Crystal	Space group	Case	experiment	Functional	Remark	Result
MnCoCaO4	No. 62	-	-	PBE+U	-	maximum local spin moment 3.810 Bohr magnetons
AuIn2	Fm-3m	-	-	GGA-PBE	-	D(E) averaged from about 0.2 eV below to about 0.2 eV above E_F 0.354 states/eV per atom; average Fermi velocity 11.50 10⁵ m/s
InCuO	C2/c	at 4 GPa	-	r²SCAN	-	average volume per atom 17 Å^3/atom
CuPt-ordered AlGaAs2	-	[0001] axis strained uniaxially by -1.5%	-	MACE-MPA-0 (machine-learned potential)	-	frequency of the lowest Γ-point optical mode (negative values denote imaginary frequencies) 70.33 cm^-1
Sn4GeSe10	No. 164	-	-	PBEsol+D3	doubtful: it includes the strain energy of another functional's geometry	formation energy -0.3 eV per atom
WMoS4	No. 164	-	WMoS4 (alloy, P63/mmc): smallest direct gap = 1.92 eV (80 K, reflectance)	rev-vdW-DF2	-	calculated min. direct gap 1.490 eV
CuAu-ordered GaInSb2	-	[100] axis strained uniaxially by +2.4%	unstrained Ga0.5In0.5Sb (alloy, F-43m): band gap = 0.34 eV	GGA-PBE	-	calculated E_g 0.0 eV
CsCl-type RuTi	-	pressurized to 6 GPa	RuTi (CsCl, Pm-3m) at ambient pressure: melting point = 2130 °C (congruent)	GGA-PBEsol	-	D(E) averaged from about 0.2 eV below to about 0.2 eV above E_F 0.262 states/eV per atom; average Fermi velocity 7.106 10⁵ m/s; temperature of fusion (T_fus) 2704 K
PdRu	No. 221	-	-	revTPSS	-	calculated E_g 0.0 eV
ScY3O6	No. 36	-	-	DFT-LDA	-	calculated min. direct gap 3.717 eV
wurtzite InN	No. 186	+2.4% (0001) biaxial strain, out-of-plane dimension fixed	unstrained InN (P63mc): band gap = 0.7 eV (approximate)	SCAN	doubtful: so small a gap may close between the k-points	calculated E_g 0.0 eV
MoWSe4	No. 51	-	MoWSe4 (alloy, P63/mmc): smallest direct gap = 1.56 eV (optical absorption at room temperature)	HSE06@PBE	-	calculated min. direct gap 1.474 eV